Computed values

BEEF-vdW gives monoclinic La4Ga2Pb3Ge3 (C2, #5) a calculated energy gap of 0.0 eV.

HSE06 predicts that tetragonal MgHg2Te3 (I-4m2, #119) has a calculated Eg (direct) of 0.873 eV.

SCAN gives rhombohedral KZn2BO3Cl2 (R32, #155) a calculated energy gap of 4.2 eV. As measured, KZn2BO3Cl2 (R32) has an optical gap of 6.39 eV (UV absorption).

PET-MAD-S 1.6 (machine-learned potential) predicts that AlTlSb2 (I-42d) has a lowest optical-branch frequency at the BZ center (negative for an imaginary mode) of 34.83 cm^-1.

MACE-MPA-0 (machine-learned potential) gives tetragonal ZnTl2SnAs4 (I-42m, #121) a G_VRH of 16.34 GPa, a VRH-averaged elastic modulus E of 44.26 GPa, an elastic stiffness constant C11 of 63.35 GPa, an elastic stiffness constant C12 of 43.32 GPa, an elastic stiffness constant C13 of 44.22 GPa and an elastic stiffness constant C33 of 66.35 GPa.

r2SCAN gives orthorhombic AuBO2 (Fmmm, #69) a formation energy per atom of -1.5 eV atom⁻¹.

r2SCAN gives Ca4N2ClI (P-6m2) a formation energy per atom of -1.6 eV atom⁻¹.

RS-DDH gives rhombohedral KIF6 (R-3, #148) a calculated Eg (direct) of 7.162 eV.

optB86b-vdW gives monoclinic Y6P3TeS2 (C2/m, #12) (sheared by +1.12% between the [100] and [010] axes) an electronic density of states near the Fermi level (within about 0.4 eV) of 0.344 states/eV per atom.

r2SCAN gives Cd2SeTe (P3m1) (remark: without LO-TO splitting) a maximum zone-center phonon frequency (no LO-TO splitting) of 187 cm^-1.

HSE06 predicts that Al3NP2 (P63mc) (at 2.5 GPa) has a calculated Eg (direct) of 0.936 eV.

HSE06 gives orthorhombic CsBi2F7 (Cmmm, #65) (+1.5% [001] uniaxial strain) a calculated Eg (direct) of 4.808 eV, an elastic strain energy of 1.862 meV/atom and a longitudinal stress in uniaxial tension (+) or compression (−) of 1.980 GPa.

PBEsol predicts that rhombohedral NaRuO3 (R-3c, #167) (remark: without LO-TO splitting) has a maximum zone-center phonon frequency (no LO-TO splitting) of 732 cm^-1.

rVV10 predicts that Zr2TiSnS6Se2 (Cm) has a formation energy per atom of -1.2 eV atom⁻¹.

SOGGA11 predicts that tetragonal Al6P5As (P-4m2, #115) (-0.8% [001] uniaxial strain) has an elastic strain energy of 0.296 meV/atom and a longitudinal stress in uniaxial tension (+) or compression (−) of -0.540 GPa.

LDA predicts that W7Cu (C2/m) (on the lattice of W7Ag) has an electronic density of states near the Fermi level (within about 0.2 eV) of 0.512 states/eV per atom.